rhombohedral MgPdO2 (space group No. 166) / PBEsol (remark: without LO-TO splitting) / highest-frequency Γ mode without LO–TO splitting: 468 cm⁻¹
Hf2ZrNbO8 (space group P-4m2) / SevenNet-l3i5 (machine-learned potential) (remark: without LO-TO splitting) / highest-frequency Γ mode without LO–TO splitting: 645 cm⁻¹
HfSeTe, freestanding sheet, +1.5% equibiaxial in-plane strain / PBEsol (remark: without LO-TO splitting) / highest-frequency Γ mode without LO–TO splitting: 205 cm⁻¹
ordered In0.5Ga0.5Se, freestanding sheet / PBE+D3(BJ) (remark: without LO-TO splitting) / highest-frequency Γ mode without LO–TO splitting: 265 cm⁻¹
wurtzite AlN (space group P63mc), on the lattice of GaN / PBEsol (remark: without LO-TO splitting) / highest-frequency Γ mode without LO–TO splitting: 651 cm⁻¹; vs experiment: AlN (F-43m): highest zone-centre phonon = 646 cm⁻¹ (film, infrared spectroscopic ellipsometry)
tetragonal ordered ZnS0.5Te0.5 (space group No. 115) / PBEsol (remark: without LO-TO splitting) / highest-frequency Γ mode without LO–TO splitting: 266 cm⁻¹
monoclinic CaMgCl4 (space group No. 12), +2% strain along the [010] axis, no transverse cell relaxation / PBE+D3(BJ) (remark: without LO-TO splitting) / highest-frequency Γ mode without LO–TO splitting: 312 cm⁻¹
trigonal HfSSe (space group No. 156) / rev-vdW-DF2 (remark: without LO-TO splitting) / highest-frequency Γ mode without LO–TO splitting: 301 cm⁻¹